{"formula": "monoclinic Ga2AlNP2", "sg": "Cm", "case": "neutral vacancy on the gallium sublattice (V_Ga) (site 1 of 4), 36-atom host supercell", "xc": "r2SCAN", "average displacement of first-nearest-neighbor atoms away from the defect site [Å]": 0.349, "maximum host-atom displacement [Å]": 0.851}
{"formula": "hexagonal potassium bismuthide(0001) surface", "sg": "P63/mmc", "case": "d_slab = 21.7 Å", "xc": "MS1", "calculated band gap [eV]": 0.42}
{"formula": "alpha-cristobalite silica", "sg": "P41212", "xc": "WC", "calculated minimum vertical band gap [eV]": 5.920, "measured": "SiO2 (P42/mnm): optical gap 8.75 eV (single crystal, 290 K, optical absorption threshold)"}
{"formula": "orthorhombic Cs2LiSb", "sg": "Cmcm", "xc": "PBEsol", "lowest q = 0 optical phonon frequency ν_opt (minus sign if imaginary) [cm^-1]": 35.83}
{"formula": "orthorhombic SrO6Cl2", "sg": "Fdd2", "case": "bromine at the chlorine position (Br_Cl), 1 of 8 replaced", "xc": "mBEEF", "remark": "doubtful: it includes the strain energy of another functional's geometry", "energy of substitution [eV]": 0.48}
{"formula": "orthorhombic Pd2Au3In8(100) surface", "sg": "Cmmm", "case": "d_slab = 9.2 Å", "xc": "r2SCAN", "mean density of states in a window of roughly ±0.2 eV centred on EF [states/eV per atom]": 0.397}
{"formula": "rhombohedral Cu3Si2(10-11) surface", "sg": "R-3m", "case": "d_slab = 4.6 Å", "xc": "vdW-DF-C09", "remark": "doubtful", "mean density of states in a window of roughly ±0.2 eV centred on EF [states/eV per atom]": 0.305}
{"formula": "orthorhombic Sr3InAlSi2(010) surface", "sg": "Imm2", "case": "d_slab = 4.8 Å", "xc": "HSE12s", "calculated band gap [eV]": 0.00}